{"formula": "BaHgSi", "sg": "P63/mmc", "xc": "DFT (r2SCAN)", "formation energy [eV per atom]": -0.5}
{"formula": "orthorhombic SnCl3Br", "sg": "Pmn21", "case": "at 0.5 GPa", "xc": "PBEsol+D3(BJ)", "calculated band gap [eV]": 2.9}
{"formula": "trigonal Pb4Zn4Se7Te", "sg": "P3m1", "xc": "DFT (r2SCAN)", "volume per atom [Å^3/atom]": 30}
{"formula": "InN", "sg": "F-43m", "case": "+6.75% shear strain between [110] and [001]", "xc": "DFT (PBEsol)", "strain energy E_s [meV atom⁻¹]": 17.56, "shear stress σ_s [GPa]": 5.406}
{"formula": "cubic TaPd12", "sg": "Im-3", "xc": "DFT (r2SCAN)", "density of states within about 0.4 eV of the Fermi energy [states/eV per atom]": 1.104, "modulus of rigidity (Hill average) [GPa]": 43.78, "E_Hill [GPa]": 121.0, "elastic tensor component C11 [GPa]": 250.9, "elastic tensor component C12 [GPa]": 131.2, "elastic tensor component C44 [GPa]": 35.46}
{"formula": "rhombohedral Sn2Cd3Se3Te2", "sg": "R-3m", "xc": "PET-MAD-S 1.6 (machine-learned potential)", "remark": "without LO-TO splitting", "top zone-centre optical mode [cm⁻¹]": 152}
{"formula": "CsBaHgBi", "sg": "F-43m", "xc": "WC", "volume per atom [Å^3/atom]": 39}
{"formula": "monoclinic TiNb4", "sg": "C2/m", "xc": "DFT (r2SCAN)", "density of states within about 0.2 eV of the Fermi energy [states/eV per atom]": 1.347}
{"formula": "tetragonal SrMg2P2", "sg": "I4/mmm", "xc": "hybrid DFT (HSE06)", "calculated band gap [eV]": 1.2}
{"formula": "rhombohedral Sr2CoGe", "sg": "R3m", "xc": "DFT (PBEsol)", "volume per atom [Å^3/atom]": 30}
{"formula": "Fe6CoAl", "sg": "P4/mmm", "xc": "SevenNet-l3i5 (machine-learned potential)", "modulus of rigidity (Hill average) [GPa]": 69.56, "E_Hill [GPa]": 188.6, "elastic tensor component C11 [GPa]": 337.6, "elastic tensor component C12 [GPa]": 100.1, "elastic tensor component C13 [GPa]": 209.2, "elastic tensor component C33 [GPa]": 250.8}
{"formula": "tetragonal Ti2WP2", "sg": "P4/mbm", "xc": "DFT (r2SCAN)", "incompressibility [GPa]": 188}
{"formula": "hexagonal CoNiAg2", "sg": "P-6m2", "xc": "DFT-LDA", "magnetic moment per atom [μB per atom]": 0.5}
{"formula": "tetragonal Na2TeO4", "sg": "I4/mmm", "xc": "hybrid DFT (HSE06)", "calculated band gap [eV]": 2.8}
{"formula": "Mo3S2Te4", "sg": "P3m1", "case": "at 1.5 GPa", "xc": "r2SCAN+D3(BJ)", "(V − V_0)/V_0 [%]": -3.500}
{"formula": "gamma-TeO2", "sg": "P212121", "case": "-1% uniaxial strain along [001]", "xc": "DFT (PBEsol)", "onset of the high-absorption region (α ≥ 10/μm) [eV]": 3.250, "R(589 nm) [%]": 20.47, "n(589 nm)": 2.653, "optical constant k at λ = 589 nm": 0.000, "n(193 nm)": 2.021, "optical constant k at λ = 193 nm": 1.719, "lab value": "unstrained TeO2 (P41212): refractive index = 2.26 (at 633 nm)"}
{"formula": "tetragonal Ti2Co4CuNi", "sg": "P4/mmm", "case": "at 10 GPa", "xc": "PET-OMat-S (machine-learned potential)", "volume per atom [Å^3/atom]": 11}
{"formula": "trigonal Sn6C5Si5", "sg": "P3m1", "xc": "DFT (PBEsol)", "density of states within about 0.4 eV of the Fermi energy [states/eV per atom]": 0.196}
{"formula": "C2H2Cl4", "sg": "P21/c", "xc": "DFT-LDA", "remark": "doubtful", "conduction-band effective mass [m0]": 5.27}
{"formula": "rhombohedral CsYCl2Br2", "sg": "R3m", "xc": "DFT (PBEsol)", "calculated band gap [eV]": 4.0}
{"formula": "tetragonal Mn5RuFe4", "sg": "P4/mmm", "xc": "DFT (r2SCAN)", "remark": "doubtful", "density of states within about 0.2 eV of the Fermi energy [states/eV per atom]": 1.178, "spin polarisation in the vicinity of the Fermi level [%]": -8.65, "max. atomic spin moment m_s [Bohr magnetons]": 3.071}
{"formula": "hexagonal AlB2", "sg": "P6/mmm", "case": "-2% uniaxial strain along [1-100]", "xc": "DFT (r2SCAN)", "density of states within about 0.2 eV of the Fermi energy [states/eV per atom]": 0.116, "strain energy E_s [meV atom⁻¹]": 6.568, "uniaxial stress (tension positive) [GPa]": -12.24}
{"formula": "Gd2Sn2O7", "sg": "Fd-3m", "case": "+3.6% shear strain between [110] and [001]", "xc": "DFT (PBEsol)", "max. atomic spin moment m_s [Bohr magnetons]": 6.783, "strain energy E_s [meV atom⁻¹]": 4.744, "shear stress σ_s [GPa]": 3.235, "lab value": "unstrained Gd2Sn2O7 (pyrochlore, Fd-3m): ordered moment = 6 μB (for Gd, 0.1 K, powder neutron diffraction)"}
{"formula": "rhombohedral SrGeF6", "sg": "R-3m", "xc": "DFT (r2SCAN)", "elastic tensor component C13 [GPa]": 32.87, "elastic tensor component C33 [GPa]": 142.7, "elastic tensor component C44 [GPa]": 24.08, "Voigt-Reuss-Hill Poisson ratio ν_VRH": 0.318, "polycrystalline longitudinal sound velocity [km s⁻¹]": 4.765, "aggregate shear-wave velocity V_S [km s⁻¹]": 2.463}
{"formula": "orthorhombic Mo3ReS6Te2", "sg": "Imm2", "case": "+0.75% biaxial strain in the (010) plane", "xc": "r2SCAN+D3(BJ)", "maximum first-shell bond length around rhenium [Å]": 2.409, "out-of-plane strain ε_⊥ for the (010) orientation [%]": -0.438}
{"formula": "orthorhombic FrKMnF5", "sg": "Pmmm", "case": "+1.8% shear strain between [001] and [100]", "xc": "hybrid DFT (HSE06)", "calculated band gap [eV]": 4.2}
{"formula": "orthorhombic BeZn3Se2Te2", "sg": "Pmm2", "xc": "PET-MAD-S 1.6 (machine-learned potential)", "min. optical phonon freq. at Γ (imag. as negative) [cm⁻¹]": 54.21}
{"formula": "monoclinic CrPd2Ag6", "sg": "C2/m", "xc": "DFT (PBEsol)", "density of states within about 0.2 eV of the Fermi energy [states/eV per atom]": 0.442, "spin polarisation in the vicinity of the Fermi level [%]": 25.43, "max. atomic spin moment m_s [Bohr magnetons]": 3.472}
{"formula": "orthorhombic Ba2MgP2", "sg": "Cmc21", "xc": "DFT (r2SCAN)", "a-axis lattice constant [Å]": 4.479, "unit-cell parameter b [Å]": 16.96, "unit cell dimension c [Å]": 8.045, "mass per unit volume [g/cm³]": 3.922, "mean NN distance [Å]": 2.854}
{"formula": "tetragonal Fe2CoAlC", "sg": "P4/mmm", "xc": "PET-OMat-S (machine-learned potential)", "volume per atom [Å^3/atom]": 10}
{"formula": "Sr2Fe4GeP3", "sg": "Amm2", "xc": "DFT (PBEsol)", "volume per atom [Å^3/atom]": 16}
{"formula": "orthorhombic LaMn2Sn2N", "sg": "Cmmm", "case": "on the lattice of LaMn2Ge2N", "xc": "DFT (PBEsol)", "magnetic moment per atom [μB per atom]": 0.0}